1. ZnMg2O3 in Ama2, no. 40, neutral vacancy on the zinc sublattice, 24-atom cell: GGA-PBEsol calculated largest spacing between adjacent energy levels near the Fermi level 2.281 eV, calculated HOMO-LUMO gap 0.000 eV
2. CaBa3Ge2O8 in P-3m1, no. 164, selenium dopant on an oxygen site (2-fold site), 1 in 16: DD-r2SCANH calculated largest spacing between adjacent energy levels near the Fermi level 6.122 eV, calculated HOMO-LUMO gap 6.122 eV
3. HfS3 in P21/m, Zr substituting for Hf, 1 in 12: HSE06+D3(BJ) calculated largest spacing between adjacent energy levels near the Fermi level 1.969 eV, calculated HOMO-LUMO gap 1.969 eV; vs observed: undoped HfS3 (ZrSe3 type, P21/m): optical gap = 2.8 eV (optical absorption)
4. GaS in R-3m, no. 166: DD-r2SCANH calculated largest spacing between adjacent energy levels near the Fermi level 2.868 eV, calculated HOMO-LUMO gap 2.868 eV; vs observed: GaS (3-layer polytype, R-3m): band gap = 2.55 eV (film, room-temperature photoluminescence)
5. Ca2Nb2O7 in C2/m, Na substituting for Ca, 1 in 6: DD-r2SCANH calculated largest spacing between adjacent energy levels near the Fermi level 5.437 eV, calculated HOMO-LUMO gap 1.009 eV, net spin magnetic moment per cell 1 μ_B, largest atomic spin magnetic moment 0.327 μ_B; vs observed: undoped Ca2Nb2O7 (phase not stated): band gap = 4.3 eV (powder)
6. Ti2ZrBa3O9 in P-3m1, no. 164: PBEsol+SOC calculated largest spacing between adjacent energy levels near the Fermi level 2.072 eV, calculated HOMO-LUMO gap 2.072 eV
7. Cu2CdSiSe2Te2 in C2, Sb substituting for Si, 1 in 5: r²SCAN (remark: doubtful: the moment doesn't fit the electron count, so bands are partly filled on this k-mesh) calculated largest spacing between adjacent energy levels near the Fermi level 0.466 eV, calculated HOMO-LUMO gap 0.000 eV
8. PdSe6I2, arsenic dopant on a selenium site (site 2 of 3) in a sheet, 1 in 24: LDA (remark: doubtful) calculated largest spacing between adjacent energy levels near the Fermi level 0.561 eV
9. 2H-MoTe2 in P6_3/mmc, no. 194: HSE calculated largest spacing between adjacent energy levels near the Fermi level 1.187 eV, calculated HOMO-LUMO gap 1.187 eV; vs observed: band gap = 0.94 eV (room-temperature photoluminescence)
10. delafossite AlAgO2 in R-3m, no. 166, germanium dopant on a silver site, 25% Ge: HSE calculated largest spacing between adjacent energy levels near the Fermi level 1.050 eV, calculated HOMO-LUMO gap 0.000 eV; vs observed: undoped AlAgO2 (3-layer polytype, R-3m): band gap = 3.2 eV (powder, diffuse reflectance)
11. Fe2Cd25S27 in Imm2, no. 44, close pair: HISS (remark: doubtful) calculated largest spacing between adjacent energy levels near the Fermi level 1.896 eV, calculated HOMO-LUMO gap 1.896 eV
12. Mg2Cd2Se3Te in R3m: DD-RSH-CAM calculated largest spacing between adjacent energy levels near the Fermi level 1.867 eV, calculated HOMO-LUMO gap 1.867 eV
13. cadmoselite (CdSe), niobium dopant on a cadmium site, 25% Nb: rSCAN (remark: doubtful: the moment doesn't fit the electron count, so bands are partly filled on this k-mesh) calculated largest spacing between adjacent energy levels near the Fermi level 0.712 eV, calculated HOMO-LUMO gap 0.000 eV; vs observed: undoped CdSe (P63mc): band gap = 1.74 eV (300 K)
14. SnPb3S4 in Amm2, no. 38, neutral tin antisite on the sulfur site (next to 5 Pb), 24-atom cell: LDA calculated largest spacing between adjacent energy levels near the Fermi level 0.285 eV, calculated HOMO-LUMO gap 0.000 eV
15. glaserite-type Ru2NaRb3O8: N12 calculated largest spacing between adjacent energy levels near the Fermi level 0.573 eV, calculated HOMO-LUMO gap 0.573 eV
16. Sn4Ge2STe5 in P3m1, no. 156, antimony dopant on a tellurium site (site 5 of 5), 1 in 20: HSE (remark: doubtful: the cells may differ in a second way, such as a distortion that only some of them made, so their differences needn't come from the stated change) calculated largest spacing between adjacent energy levels near the Fermi level 0.469 eV